{"compound": "BaAl₂O₇B₂", "space_group": "R32", "experiment": "optical gap = 6.19 eV", "method": "r²SCAN", "computed least direct gap [eV]": 5.31}
{"compound": "MgCu₂SiTeSe₃", "space_group": "Pmn2₁", "method": "HSE06", "computed least direct gap [eV]": 1.90}
{"compound": "CdBa₂As₂", "space_group": "Cmc2₁", "method": "HSE06", "computed least direct gap [eV]": 1.07}
{"compound": "Y₂CaS₄", "space_group": "Pnma", "method": "HSE06", "computed least direct gap [eV]": 2.46, "computed band gap with spin-orbit coupling [eV]": 2.45}